Computed values

crystal; symmetry; case; method; remark; result; expt.
monoclinic PbHf2Si3N8; #6; -; SevenNet-l3i5 (machine-learned potential); -; highest zone-center phonon frequency of the computed cell 925.9 cm^-1; -
orthorhombic HInO2 (100) surface; #31; 13.3 Å film; r2SCAN+rVV10; -; ionization potential (IP) 6.67 eV; -
monoclinic CSi3; #10; -; DFT-PBE; -; mean density of states in a window of roughly ±0.4 eV centred on EF 0.157 states/eV per atom; -
monoclinic SnZrS2Se2; #10; -; PBE+D3(BJ); -; mean interlayer spacing ⟨d⟩ 5.851 angstrom; -
hexagonal Fe3Mo (0001) surface; #194; 6.1 Å film; EAM (force field); -; γ_surf 1.54 J m-2; -
orthorhombic Al3B2P5 (100) surface; #44; 7.2 Å film; DFT-PBE; -; γ_surf 0.85 J m-2; -
monoclinic Bi2Sb2Te5Se (010) surface; #8; 6.4 Å film; DFT (r2SCAN); doubtful: it includes the strain energy of another functional's geometry; γ_surf 0.36 J m-2; -
SnSi3C2Ge2; P3m1; (11-20) surface, 9.1 Å film; DFT (r2SCAN); -; γ_surf 0.88 J m-2; -
hexagonal ZnCdMgTe3; #186; -; DFT-PBEsol; -; frequency of the lowest Γ-point optical mode (negative values denote imaginary frequencies) 12.94 cm^-1; -
ordered Hf0.5Zr0.5O2; -; (001)-oriented film, about 8 Å thick ({101} on the underlying tetragonal axes), with Se for the outermost O; RPBE; -; E_vac − E_CBM 4.74 eV; -
tetragonal MgHg2SeTe2 (100) surface; #119; 6.9 Å film; hybrid DFT (HSE06); -; calculated band-gap energy 1.52 eV; -
rhombohedral Fe3Mn (11-20) surface; #166; 6.0 Å film; DFT-PBEsol; doubtful; "average nearest-neighbor distance 2.293 angstrom; vertical distance between the film's topmost and bottommost nuclei 4.561 angstrom; separation of the closest pair of atoms 2.264 angstrom"; -
orthorhombic GaNiPdAs (010) surface; #31; 5.6 Å film; DFT (r2SCAN); -; "average nearest-neighbor distance 2.407 angstrom; vertical distance between the film's topmost and bottommost nuclei 4.614 angstrom; separation of the closest pair of atoms 2.328 angstrom"; -
hexagonal ordered W0.5Mo0.5S2; #187; substitutional vanadium impurity at the tungsten site, 1 in 4; DFT-PBEsol; doubtful; calculated largest Eg near the Fermi energy 0.480 eV; undoped W0.5Mo0.5S2 (alloy, P63/mmc): band gap 1.4 eV (photoluminescence at ambient conditions)
GeSb2Se4; -; neutral Se vacancy (site 2 of 4) in a sheet, 28-atom cell, from the pure elements; rev-vdW-DF2; -; formation energy 1.59 eV; -
C40 VSi2 (0001) surface; #181; 6.4 Å film; DFT-PBE; -; "mean density of states in a window of roughly ±0.2 eV centred on EF 0.664 states/eV per atom; near-EF spin polarization -2.29 %; maximum atom-resolved spin moment 1.061 Bohr magnetons"; -